DFT results

Cd2HgZnS4 (space group P3m1) was studied in Stillinger-Weber (force field), where its volume equals 23.5 Å³ per atom.
AgCu2Ge (space group Pm) was studied in PET-OMAD-S (machine-learned potential), where its volume equals 13.9 Å³ per atom.
HfWSi4 (space group C2/m) was studied in DFT (PBE), where its energy of formation equals -0.33 eV per atom.
Sn5Ge4Si (space group Cm) (ε_[010] = +2%, uniaxial) was studied in DFT (r2SCAN), where its density of states within about 0.2 eV of the Fermi level equals 0.041 states/eV per atom, its energy relative to the unstrained cell equals 2.995 meV/atom and its uniaxial stress, positive in tension equals 1.738 GPa.
Experiment gives LiCrS2 (phase not stated) an ordered moment of 2.26 μB (for Cr, 4.2 K). Within MS2, LiCrS2 (space group C2/m) is found to have a largest spin moment on one atom of 2.763 μB.
Sr3NbTi2O9 (space group P4/mmm) (-1.5% equibiaxial strain in (001)) was studied in MACE-MPA-0 (machine-learned potential), where its energy relative to the unstrained cell equals 6.842 meV/atom and its mean in-plane stress, positive in tension equals -5.931 GPa.
CuVOSe (space group Pmm2) was studied in DFT (PBEsol), where its density of states within about 0.2 eV of the Fermi level equals 0.559 states/eV per atom, its mean Fermi velocity equals 2.877 10⁵ m/s, its spin polarisation near the Fermi level equals 61.38 % and its largest spin moment on one atom equals 1.657 μB.
RuNiGe2 (space group P21/m) (+1.2% equibiaxial strain in (001)) was studied in DFT (PBEsol), where its density of states within about 0.2 eV of the Fermi level equals 0.419 states/eV per atom, its energy relative to the unstrained cell equals 2.914 meV/atom and its mean in-plane stress, positive in tension equals 2.953 GPa.
Within PBE+D3(BJ), CuBi2 (space group I4/mmm) (cell parameters taken from CuIn2) is found to have a mean distance to the nearest neighbour of 2.826 Å and a mean distance from the Bi site to its 13 nearest neighbours of 3.155 Å.
WAsBr (space group P-6m2) was studied in rev-vdW-DF2, where its lattice constant a equals 3.148 Å, its lattice constant c equals 13.88 Å, its density equals 9.447 g/cm³, its mean distance to the nearest neighbour equals 2.640 Å, its shortest distance from W to its first shell of neighbours equals 2.611 Å and its longest distance from W to its first shell of neighbours equals 2.669 Å.
Within DFT (PBEsol), CuAlSSe (space group Pmm2) is found to have a bulk modulus of 82 GPa.
Within PET-MAD-S 1.6 (machine-learned potential), SrCd2As2 (space group P-3m1) (+3% uniaxial strain along [1-100]) is found to have a volume of 26.2 Å³ per atom.
Measurements on MoAl5 (R-3c) find a = 4.951, c = 26.23 Å (diffraction). Measurements on MoAl5 (phase not stated) find a density of 3.981 g/cm³ (X-ray). Within DFT (PBE), MoAl5 (space group R-3c) is found to have a lattice constant a of 4.950 Å, a lattice constant c of 26.31 Å, a density of 4.119 g/cm³ and a mean distance to the nearest neighbour of 2.728 Å.
ZrTiN2 (space group P4/mmm) was studied in MS2, where its calculated band gap equals 0.00 eV.
Within DFT (PBE), TiPd3Si3Ge (space group Pm) is found to have a mean distance from the Pd site to its first shell of neighbours of 2.709 Å.
In the lab, Co (P63/mmc) shows an ordered moment of 1.71 μB (powder, for Co). Within DFT (PBE), α-Co (starting from hexagonal close packing) is found to have a density of states within about 0.2 eV of the Fermi level of 0.893 states/eV per atom, a spin polarisation near the Fermi level of -65.70 % and a largest spin moment on one atom of 1.591 μB.
In2GaAsSb2 (space group P3m1) was studied in PBE+D3(BJ), where its energy of formation equals -0.10 eV per atom.
In the lab, GaN (F-43m) shows a band gap of 3.24 eV (zincblende, 300 K, direct). cubic GaN was studied in DFT (r2SCAN), where its calculated band gap equals 2.17 eV.
Be3ZnO4 (space group Amm2) was studied in DFT (PBE), where its bulk modulus equals 167 GPa.
Within MACE-MPA-0 (machine-learned potential), La2PbTiO6 (space group P4/mmm) is found to have a lowest optical phonon at the zone centre (negative if imaginary) of -246.5 cm⁻¹.
Pb3ZrTi2O9 (space group Pm) (under biaxial strain of +1.6% in the (010) plane, other dimensions fixed) was studied in SevenNet-l3i5+D3(BJ) (machine-learned potential), where its energy relative to the unstrained cell equals 4.539 meV/atom and its mean in-plane stress, positive in tension equals 3.153 GPa.
Experiment gives LaMn2Si2 (I4/mmm) a volume of 17.96 Å³/atom (diffraction). LaMn2Si2 (space group I4/mmm) was studied in SevenNet-l3i5 (machine-learned potential), where its volume equals 17.1 Å³ per atom.
In the lab, WO3 (P21/c) shows a band gap of 2.72 eV. Within HSE06@PBE, monoclinic WO3 (space group P21/c) is found to have a calculated band gap of 2.96 eV.
Experimentally, unstrained Si3N4 (Fd-3m) has a band gap of 4.85 eV (powder, soft X-ray emission and absorption). Within HSE06@PBE, β-Si3N4 (space group P63/m) (ε_[1-100] = +1.2%, uniaxial) is found to have a calculated smallest direct gap of 5.975 eV.